First-principles data

Within r²SCAN, C2 Nb1 Ta1 (No. 164) is found to have an a of 3.698 angstrom, a c-axis lattice parameter of 8.862 angstrom, a crystal density of 9.427 g/cc, a mean nearest-neighbor separation of 2.135 angstrom, a shortest bond length from C to its first coordination sphere of 2.135 angstrom and a d_max from C to its first coordination shell of 2.230 angstrom. antifluorite Mg2Ge (No. 225) was studied in r²SCAN, where its a equals 6.354 angstrom, its crystal density equals 3.138 g/cc and its mean nearest-neighbor separation equals 2.752 angstrom. In the lab, Mg2Ge (Fm-3m) shows a = 6.39 Å and a density of 3.09 g/cm³ (298 K). Within r2SCAN+D3(BJ), Te5 Zr1 (No. 63) is found to have an a of 4.016 angstrom, a unit cell dimension b of 14.75 angstrom, a c-axis lattice parameter of 13.68 angstrom, a crystal density of 5.981 g/cc, a mean nearest-neighbor separation of 2.885 angstrom and a shortest bond length from Zr to its first coordination sphere of 2.962 angstrom. As measured, it has a = 3.98, b = 14.5, c = 13.72 Å (orthorhombic Cmcm, earlier experimental structure determination, on the paper's own axes) and a density of 6.102 g/cm³ (X-ray lattice constants). TaWMo2S8 (Cm) (-1.2% biaxial strain in the (100) plane) was studied in r2SCAN+D3(BJ), where its a equals 25.14 angstrom, its unit cell dimension b equals 3.175 angstrom, its c-axis lattice parameter equals 5.502 angstrom, its crystal density equals 6.303 g/cc, its mean nearest-neighbor separation equals 2.403 angstrom and its shortest bond length from Ta to its first coordination sphere equals 2.423 angstrom. Co4 Rh4 W1 (No. 8) (-1% (100) biaxial strain) was studied in PBEsol, where its a equals 11.05 angstrom, its unit cell dimension b equals 3.596 angstrom, its c-axis lattice parameter equals 7.728 angstrom, its crystal density equals 12.56 g/cc, its mean nearest-neighbor separation equals 2.532 angstrom and its shortest bond length from Rh to its first coordination sphere equals 2.501 angstrom. Within r²SCAN, Mo1 Ta7 (No. 123) (+2% (001) biaxial strain) is found to have an a of 4.735 angstrom, a c-axis lattice parameter of 6.431 angstrom, a crystal density of 15.70 g/cc, a mean nearest-neighbor separation of 2.852 angstrom, a shortest bond length from Ta to its first coordination sphere of 2.843 angstrom and a d_max from Ta to its first coordination shell of 3.348 angstrom. Ar (No. 194) (8 GPa) was studied in HSE06+D3, where its a equals 3.222 angstrom, its c-axis lattice parameter equals 5.262 angstrom, its crystal density equals 2.804 g/cc, its mean nearest-neighbor separation equals 3.222 angstrom and its average of the 12 shortest interatomic distances from the Ar site equals 3.222 angstrom. Experimentally, Ar (solid, Fm-3m) at ambient pressure has a density of 1.622 g/cm³ (solid at melting point). Li2 Pb2 Se3 (No. 12) was studied in PBEsol (remark: doubtful), where its a equals 13.16 angstrom. Cd1 Cu2 Ge1 Te4 (No. 121) was studied in r²SCAN, where its a equals 6.184 angstrom, its c-axis lattice parameter equals 12.00 angstrom, its crystal density equals 5.953 g/cc and its mean nearest-neighbor separation equals 2.614 angstrom. In the lab, Cd1 Cu2 Ge1 Te4 (I-42m) shows a = 6.127 Å (tetragonal, X-ray diffraction) and a density of 6.12 g/cm³ (stannite, 300 K, X-ray). Within r²SCAN, Ag1 Au2 Cu1 Ni4 Pb8 (No. 12) (2 GPa) is found to have an a of 10.60 angstrom, a unit cell dimension b of 8.531 angstrom, a c-axis lattice parameter of 9.044 angstrom, a crystal density of 12.30 g/cc, a mean nearest-neighbor separation of 2.650 angstrom and a shortest bond length from Pb to its first coordination sphere of 2.629 angstrom. Pt3 Se7 Te1 Zr1 (No. 156) (2 GPa) was studied in r2SCAN+D3(BJ), where its a equals 3.767 angstrom, its c-axis lattice parameter equals 21.06 angstrom, its crystal density equals 8.707 g/cc, its mean nearest-neighbor separation equals 2.570 angstrom, its shortest bond length from Se to its first coordination sphere equals 2.511 angstrom and its d_max from Se to its first coordination shell equals 2.686 angstrom. C3H5N3O4 (No. 9) was studied in r2SCAN+D3(BJ) (remark: doubtful: two programs disagree under rVV10), where its a equals 3.523 angstrom. In the lab, it shows a = 3.622, b = 17.385, c = 9.026 Å (single crystal, 173 K, single-crystal X-ray diffraction, on the paper's own axes).